ScUO4 (I41/amd, no. 141) by PBEsol -> volumetric mass density 8.43 g/cm3, electronic DOS g(EF) 0.97 per eV per atom
CoB2O3F2 (R3) by r2SCAN+U+rVV10 -> net magnetization 0.0 μB per atom
Sr4Fe3ZrO12 (Im-3, no. 204) by PBE -> net magnetization 0.6 μB per atom
delafossite CuRhO2 (R-3m) by PBE -> calculated Eg (direct) 1.00 eV
Sc2CuGa3 (Pmm2, no. 25) by r2SCAN -> K0 96 GPa
rhodium vanadate (RhVO4) (P21, no. 4), gap: HSE06, wavelength: 589, thickness: 500 by r2SCAN with independent particles and HSE06's gap, where absorption reaches 1 per μm (remark: by direct transitions alone, 0.12 eV above the indirect gap) -> photon energy at which the absorption coefficient reaches 1 μm⁻¹ 1.55 eV
BaSm2O4 (Cmcm) by r2SCAN (remark: 4f moments left out) -> net magnetization 0.0 μB per atom
NiCoTe4 (P2/m, no. 10) by r2SCAN+rVV10 -> volumetric mass density 7.67 g/cm3, energy above the convex hull of competing phases -3 meV/atom, cohesive energy (E_coh) 3.54 eV/atom, electronic DOS g(EF) 0.35 per eV per atom
Mn2FeMoO6 (R3, no. 146) by r2SCAN+U -> ΔHf -1.9 eV/atom
HfZrGe4 (Amm2, no. 38) by r2SCAN -> ΔHf -0.6 eV/atom
Cs9GdTe6 (I-4, no. 82) by PBE -> net magnetization 0.4 μB per atom
Hf2C (Fd-3m) by r2SCAN -> calculated band-gap energy 0.0 eV
BeMnF4 (I41/amd, no. 141) by r2SCAN+U -> largest atomic magnetic moment 4.34 μ_B, magnetisation μ0M 0.00 T, energetic preference for ferromagnetism over the lowest-lying alternative ordering -3 meV per magnetic atom
LiMgPdSn-type CrFeCoAl by r2SCAN -> K0 137 GPa [experiment: CrFeCoAl (alloy, disordered bcc, ferromagnetic, Im-3m): bulk modulus 179.1 GPa (300 K, synchrotron XRD in diamond anvil cell)]
D03 TbMg3 by PBE -> mean atomic volume 25 Å3/atom [experiment: volume 24.27 Å³/atom (diffraction)]
SrAg4Sb2 (R-3m) by PBE -> ΔHf -0.3 eV/atom
TiMo2B6 (R-3m, no. 166) by r2SCAN -> modulus of rigidity 248 GPa, Young's modulus of elasticity 580 GPa
Gd2LuScS6 (P21/c) by r2SCAN -> ΔHf -2.3 eV/atom
MnSnCl4 (Fdd2) by r2SCAN+U+rVV10 -> mean atomic volume 26 Å3/atom
Th4SnI4 (Ibam, no. 72) by r2SCAN+rVV10 -> ΔHf -0.8 eV/atom
(ClOF3)2(Cl2) (P-1) by diffusion Monte Carlo on cohesion (with LDA's fixed nodes, against r2SCAN+rVV10) -> diffusion Monte Carlo correction to the cohesive energy -0.31 eV/atom
Mg2Au4ZnPb (P63/mmc, no. 194) by r2SCAN -> ΔHf -0.4 eV/atom
HoReB2 (Pnma) by PBE -> volumetric mass density 12.30 g/cm3, energy above the convex hull of competing phases -10 meV/atom, electronic DOS g(EF) 0.14 per eV per atom
P4N2H4S5 (P1) by HSE06 -> calculated Eg (direct) 3.53 eV